First-principles data

With r2SCAN+rVV10, we obtain for CuInSn2SiN4 [Pm] a ρ of 5.11 g/cm^3, an energy above the convex hull of competing phases of 151 meV/atom, a cohesion energy of 4.43 eV/atom and an electronic density of states at the Fermi level N(EF) of 0.18 per eV per atom.
Calculations on Rb2(NH2)Cl [P21/m] with r2SCAN+rVV10 yield a V/N of 19.5 Å3/atom.
Calculations on a (01-18) slab of CuAuGa2Al2 [R-3m] with r²SCAN yield a surface energy γ of 1.11 J/m2.
Experiment gives Sb2SeS2 (alloy, Pnma) a band gap of 1.42 eV (film, optical transmission). With HSE06, with r2SCAN's spin-orbit correction and a shift set by hand, we obtain for Sb2SeS2 [Pnma] (light: 638, lifetime: 1, gap: HSE06, bands: semilocal, shift: 0.35) (remark: with an input set by hand) a calculated band-gap energy (Eg) in the PV cell of 1.69 eV.
Calculations on FeGaO3 [Cm] with r2SCAN+U yield a V/N of 10.9 Å3/atom.
Calculations on Co3IrO6 [Ia-3] with r²SCAN (remark: the magnetic order is undecided) yield a max. atomic moment of 2.06 Bohr magnetons, a μ_0M_s of 0.00 T, a magnitude of the spin polarisation P at the Fermi energy of 0.00 % and an energy by which FM order is favored over the best competing order of -4.7 meV per magnetic atom.
Calculations on NaCaFeO2F2 [P4/nmm] with r2SCAN+U yield a bulk elastic modulus of 97 GPa.
With r2SCAN+rVV10, we obtain for MoMn3As3 [P-1] a max. atomic moment of 3.86 Bohr magnetons, a μ_0M_s of 0.72 T, a magnitude of the spin polarisation P at the Fermi energy of 13 % and an energy by which FM order is favored over the best competing order of -11 meV per magnetic atom.
In the lab, Na2TeO3 (P21/c) shows a volume of 14.67 Å³/atom (diffraction). With HSE, we obtain for Na2TeO3 [P21/c] a V/N of 14.7 Å3/atom.
Calculations on Zn2InCrS5 [P3m1] with r2SCAN+rVV10 yield a calculated min. direct gap of 0.99 eV.
Calculations on a (110) slab of TlSbSeS [P21/m] with r2SCAN+rVV10 yield a surface energy γ of 0.30 J/m2.
With r²SCAN, we obtain for Ge3Si [Pmna] a V/N of 22.1 Å3/atom.